DFT results

monoclinic La2Y2N3F3 (space group Pm)
functional: BLYP
computed band gap: 1.4 eV

orthorhombic YHf2Zr (space group Pmm2)
functional: r²SCAN
lowest optical phonon at the zone centre (negative if imaginary): 73.70 cm⁻¹

Cu2MnGaTe4 (space group I-4), +0.8% biaxial strain in the (001) plane
functional: GGA-PBEsol
magnetic moment: 0.5 μB per atom

orthorhombic TaNbP2 (space group Pmm2)
functional: GGA-PBEsol
volume: 16 Å³ per atom

rhombohedral Zn2ScAl3O8 (space group R-3m)
functional: GGA-PBEsol
volume: 10 Å³ per atom

trigonal Bi2SbS3 (space group P3m1)
functional: TPSS
remark: doubtful: it includes the strain energy of another functional's geometry
formation energy: -0.3 eV per atom

tetragonal CdZnTiSe4 (space group I-4), ε_biax = +1.5% in the (001) plane
functional: GGA-PBEsol
lattice constant a: 5.651 Å
lattice constant c: 11.15 Å
density: 5.050 g/cm³
mean distance to the nearest neighbour: 2.445 Å
shortest distance from Se to its first shell of neighbours: 2.402 Å
longest distance from Se to its first shell of neighbours: 2.637 Å

trigonal LiNiO6Cl (space group P312), ε_biax = +2% in the (11-20) plane
functional: GGA-PBE
hole mass (harmonic mean over directions): 4.195 m_e
energy relative to the unstrained cell: 3.211 meV/atom
mean in-plane stress, positive in tension: 2.947 GPa

orthorhombic GeSi3 (space group Imm2), ε_biax = +1.5% in the (010) plane
functional: Tersoff (force field)
lowest optical phonon at the zone centre (negative if imaginary): 129.5 cm⁻¹

Ge3N4 (space group P31c)
functional: PBE0@PBE
computed band gap: 4.7 eV

stishovite (SiO2) (space group P42/mnm), at 5 GPa
functional: GGA-PBEsol
lattice constant a: 4.166 Å
lattice constant c: 2.674 Å
density: 4.298 g/cm³
mean distance to the nearest neighbour: 1.762 Å
mean distance from the Si site to its 6 nearest neighbours: 1.774 Å
expt.: SiO2 (stishovite, P42/mnm) at ambient pressure: a = 4.18, c = 2.67 Å (298 K), density = 4.28 g/cm³ (298 K, crystallographic)

Hg2Nb2O7 (space group Fd-3m), +1% biaxial strain in the (001) plane
functional: GGA-PBEsol
density: 8.045 g/cm³
mean distance to the nearest neighbour: 2.054 Å
shortest distance from Nb to its first shell of neighbours: 1.968 Å
longest distance from Nb to its first shell of neighbours: 1.985 Å
strain normal to the (001) plane: -0.954 %

orthorhombic PbCdSe2 (space group Pmn2_1)
functional: GLLB-SC
electron effective mass: 0.45 electron masses

orthorhombic Ga3AlN2As2 (space group Cmm2), ε_biax = +2% in the (001) plane
functional: MACE-MPA-0 (machine-learned potential)
remark: doubtful: it relaxed to a cell whose proportions differ from the given one's by over 8%
volume: 17 Å³ per atom

B1 InN
functional: PBE+rVV10L
volume: 13 Å³ per atom
expt.: InN (P63mc): volume = 15.39 Å³/atom (diffraction)

rhombohedral Pb2Zn3S4Se (space group R3m)
functional: GGA-PBEsol
volume: 25 Å³ per atom